{"formula": "rhombohedral S", "case": "P = 0.5 GPa", "xc": "HSE06+D3", "remark": "without LO-TO splitting", "top zone-centre optical mode [cm^-1]": 498, "observed": "S (R-3) at ambient pressure: highest zone-centre phonon = 471 cm⁻¹ (183 K, Raman)"}
{"formula": "Ba₂STe", "sg": "No. 129", "xc": "HSE", "volume [Å^3/atom]": 42.7}
{"formula": "VSn₃Se₈", "sg": "No. 164", "case": "-2.25% (0001) biaxial strain", "xc": "LDA", "magnetization M [Bohr magnetons per atom]": 0.09}
{"formula": "Ir₄Rh₄Zn₄Al₃In", "sg": "No. 111", "xc": "r²SCAN", "remark": "doubtful", "electronic DOS in a window of about ±0.4 eV centered on the Fermi energy [states/eV per atom]": 0.288}
{"formula": "DyZnAl", "sg": "No. 189", "xc": "GGA-PBEsol", "magnetization M [Bohr magnetons per atom]": 1.61}
{"formula": "Co₃P₄", "sg": "No. 71", "xc": "GGA-PBEsol", "remark": "doubtful: the cells may differ in a second way, such as a distortion that only some of them made, so their differences needn't come from the stated change", "volume [Å^3/atom]": 12.5}
{"formula": "CsRbPtC2", "sg": "P3m1", "xc": "r²SCAN", "electron effective mass m* [m_0]": 0.35}
{"formula": "ZrSiO4", "sg": "Pmmm", "xc": "r²SCAN+rVV10", "remark": "doubtful: it includes the strain energy of another functional's geometry", "ΔEf [eV/atom]": -3.05, "observed": "ZrSiO4 (zircon, I41/amd): formation enthalpy = -2033.4 kJ/mol, or -3.5125 eV/atom"}
{"formula": "Ca2HfFeO6", "sg": "Fm-3m", "case": "on the lattice of Ba2HfFeO6", "xc": "rMS-RPBEl", "electronic DOS in a window of about ±0.2 eV centered on the Fermi energy [states/eV per atom]": 0.426, "spin polarisation in the vicinity of the Fermi level [%]": -100, "max. atomic spin moment ms [μB]": 1.685}
{"formula": "In4NPSb2", "sg": "R3m", "case": "-3% biaxial strain in the (0001) plane", "xc": "r²SCAN", "volume [Å^3/atom]": 26.4}
{"formula": "Ta3Ru3AgAl", "sg": "Pmm2", "case": "on the lattice of Mo3Ru3AgAl", "xc": "PET-MAD-S 1.6 (machine-learned potential)", "GH [GPa]": 71.47, "E_Hill [GPa]": 194.4, "Poisson's ratio νH in the Hill approximation": 0.360, "polycrystalline longitudinal sound velocity [km s⁻¹]": 4.904, "speed of sound (shear waves, polycrystal) [km s⁻¹]": 2.291, "elastic Debye temperature θD [K]": 311.7}
{"formula": "NpB6", "sg": "P4/mmm", "xc": "GGA-PBEsol", "unit cell dimension a [angstrom]": 4.054, "unit-cell parameter c [angstrom]": 4.056, "ρ [g/cc]": 7.522, "mean nearest-neighbor separation [angstrom]": 1.799}
{"formula": "NbMo₂Mn₆Si₃", "sg": "No. 12", "xc": "HSE", "volume [Å^3/atom]": 11.9}
{"formula": "CuPt-ordered Ga2PAs", "sg": "R3m", "case": "at 2 GPa", "xc": "GFN1-xTB (tight binding)", "lowest zone-centre optic mode frequency (negative when imaginary) [cm^-1]": 55.78}
{"formula": "NiSe₂", "sg": "No. 205", "xc": "r²SCAN", "electronic DOS in a window of about ±0.4 eV centered on the Fermi energy [states/eV per atom]": 0.643}
{"formula": "Ni₃C₂", "sg": "No. 127", "case": "P = 6 GPa", "xc": "mBEEF", "volume [Å^3/atom]": 8.6}
{"formula": "B2 RuGa", "case": "(001) biaxial strain, ε∥ = +1.5%, ε⊥ = 0", "xc": "GGA-PBEsol", "calculated bandgap energy [eV]": 0.00}
{"formula": "FePtSb₆", "sg": "No. 12", "xc": "GGA-PBEsol", "volume [Å^3/atom]": 24.1}
{"formula": "NaIn₂Br₃", "sg": "No. 71", "xc": "GAM", "ΔEf [eV/atom]": -1.05}
{"formula": "C₁₄H₄S₁₂", "sg": "No. 2", "case": "-3% (001) biaxial strain", "xc": "r²SCAN+D3(BJ)", "remark": "doubtful", "hole effective mass (harmonic mean over directions) [m_0]": 1.498}
{"formula": "AlB2-type TaB₂", "sg": "No. 191", "case": "uniaxial strain ∥ [0001]: -0.5%", "xc": "r²SCAN", "mean lateral strain ε_lat [%]": 0.144}
{"formula": "Hf₂Zr₂S₅Se₃", "sg": "No. 6", "xc": "r²SCAN+D3(BJ)", "hole effective mass (harmonic mean over directions) [m_0]": 0.304}
{"formula": "Ge₉Sn", "sg": "No. 82", "case": "(001) biaxial strain, ε∥ = +1.6%, ε⊥ = 0", "xc": "GGA-PBEsol", "electronic DOS in a window of about ±0.2 eV centered on the Fermi energy [states/eV per atom]": 0.027, "E(ε) − E(0) [meV/atom]": 5.348, "⟨σ∥⟩ (tension positive) [GPa]": 2.223}
{"formula": "Nb₂Co₂Al", "sg": "No. 71", "xc": "LDA", "volume [Å^3/atom]": 13.8}
{"formula": "AuGaSe₂", "sg": "No. 166", "xc": "PET-OMAD-S (machine-learned potential)", "lowest zone-centre optic mode frequency (negative when imaginary) [cm^-1]": 55.13}
{"formula": "CmO₂", "sg": "No. 225", "case": "(111) biaxial strain, ε∥ = -1.5%, ε⊥ = 0", "xc": "EV93", "max. atomic spin moment ms [μB]": 6.262}
{"formula": "CrPd₂O₆", "sg": "No. 12", "case": "non-spin-polarized", "xc": "rev-vdW-DF2", "calculated bandgap energy [eV]": 0.00}
{"formula": "NaRuBiSbO₆", "sg": "No. 146", "case": "+1.2% (0001) biaxial strain", "xc": "r²SCAN", "volume [Å^3/atom]": 13.3}
{"formula": "Ir2NiCuAl4", "sg": "Amm2", "xc": "r²SCAN+rVV10", "volume [Å^3/atom]": 12.9}
{"formula": "RbTl₂TaSe₄", "sg": "No. 121", "xc": "HSE", "remark": "doubtful: it includes the strain energy of another functional's geometry", "ΔEf [eV/atom]": -0.86}
{"formula": "Ba₂PtNiSb₂", "sg": "No. 187", "xc": "GGA-PBEsol", "lowest zone-centre optic mode frequency (negative when imaginary) [cm^-1]": 37.52}
{"formula": "Sc2FeTl4Sn2", "sg": "I4/mmm", "xc": "AM05", "ΔEf [eV/atom]": 0.02}